Computed values

At the SG4 level, MgCu4In (space group F-43m) shows an energy of formation of -0.12 eV per atom.
At the r²SCAN level, CuNb5 (space group Cmmm) shows a density of states within about 0.2 eV of the Fermi level of 0.793 states/eV per atom, a shear modulus (Hill average) of 44.29 GPa, a Young's modulus (Hill average) of 122.5 GPa, a Poisson's ratio (Hill average) of 0.383, a longitudinal speed of sound in a polycrystal of 5.228 km/s and a transverse speed of sound in a polycrystal of 2.280 km/s.
At the rVV10 level, SnGeO2 (space group P4mm) (-1.5% biaxial strain parallel to (001)) shows a volume of 16.5 Å³ per atom.
At the r²SCAN level, LaRu2As2 (space group I4/mmm) shows a theoretical band gap of 0.00 eV. In the lab, it shows a band gap of 0 eV (a metal, no gap).